First-principles data

CuAuReCl6 [R3] | rev-vdW-DF2 | magnetic moment 0.3 μ_B/atom
VNb3Se4Te4 [No. 156], biaxial ε_∥ = +1%, (10-10) plane | PBE+D3(BJ) | magnetic moment 0.1 μ_B/atom
SnCr3O8 [No. 12] | PBEsol | magnetic moment 0.5 μ_B/atom
FeMn5As4 [No. 36] | PBE | magnetic moment 1.5 μ_B/atom
HgMnK2F6 [No. 139] | PBE+U | magnetic moment 0.0 μ_B/atom
L10 MnNi [P4/mmm], at 12 GPa | PBEsol | magnetic moment 0.0 μ_B/atom
Ni5PtPd2 [No. 65], fixed Fe2PtNi5 cell | PBE | magnetic moment 0.5 μ_B/atom
Mn2P2S3Se3 [No. 146], biaxial ε_∥ = +3%, (0001) plane | PBE | magnetic moment 0.0 μ_B/atom
CePd2Si2 [I4/mmm] | LAK | magnetic moment 0.2 μ_B/atom
FeNiB [Fmmm], -1.5% uniaxial strain along [001] | PBE | magnetic moment 0.6 μ_B/atom
NbVO4 [No. 65], under uniaxial strain of -3% in the [100] direction | PBEsol | magnetic moment 0.3 μ_B/atom
Fe4YLa3O12 [No. 229] | PBEsol | magnetic moment 0.5 μ_B/atom
CuAlCo2 [No. 187], fixed Co2NiCu cell | LDA | magnetic moment 0.2 μ_B/atom
CoMnS [No. 216] | RPBE | magnetic moment 1.3 μ_B/atom
O3-CrNaO2, ε = -3% along [1-100], all other strain components zero | LDA (remark: not the ground state) | magnetic moment 0.8 μ_B/atom
shandite Sn2Co3S2, biaxial ε_∥ = -0.5%, (0001) plane | PBE | magnetic moment 0.1 μ_B/atom [measured: unstrained Sn2Co3S2 (R-3m): saturation moment per atom = 0.1412 μB (single crystal, 50 K, saturation magnetisation from M-H loop)]
FeLi2O3 [No. 12], biaxial ε_∥ = +1%, (001) plane | PBEsol | magnetic moment 0.3 μ_B/atom
In2CuGeO6 [No. 187], biaxial ε_∥ = +1.5%, (11-20) plane | PBEsol+D3(BJ) | magnetic moment 0.1 μ_B/atom
CoPt2Cu [P-6m2] | PBEsol | magnetic moment 0.6 μ_B/atom
Lu2CoSi4O12 [C2/m] | PBE+U | magnetic moment 0.2 μ_B/atom
RuIr2Co [C2/m], -0.8% biaxial strain in the (001) plane | WC | magnetic moment 0.3 μ_B/atom
rock-salt MnTe | LAK (remark: not the ground state) | magnetic moment 2.5 μ_B/atom
H2InFeO4 [Pm] | LDA | magnetic moment 0.0 μ_B/atom
NbMnB2 [Amm2] | PBEsol | magnetic moment 0.4 μ_B/atom
Li2CuW2O8 [P-1], +3% uniaxial strain along [100] | LDA | magnetic moment 0.1 μ_B/atom
Ni9Fe2Mn [No. 164], biaxial ε_∥ = +0.75%, (0001) plane | r2SCAN | magnetic moment 1.3 μ_B/atom
MnLiO2 [No. 160] | r2SCAN+rVV10 (remark: not the ground state) | magnetic moment 1.0 μ_B/atom
PtCo [No. 194], AFM stacking of FM (0001) layers | LDA | magnetic moment 0.0 μ_B/atom [measured: PtCo (P4/mmm): saturation moment per atom = 1.2 μB (magnetization)]
Cu2AgCo [No. 123], 2.5 GPa | r2SCAN+rVV10 | magnetic moment 0.5 μ_B/atom
Bi2Mn3Zr3 [No. 155], AFM stacking of FM (0001) layers | PBE | magnetic moment 0.0 μ_B/atom
FeNb4P [No. 124] | PBE | magnetic moment 0.0 μ_B/atom
WReS4 [P-6m2] | LDA | magnetic moment 0.0 μ_B/atom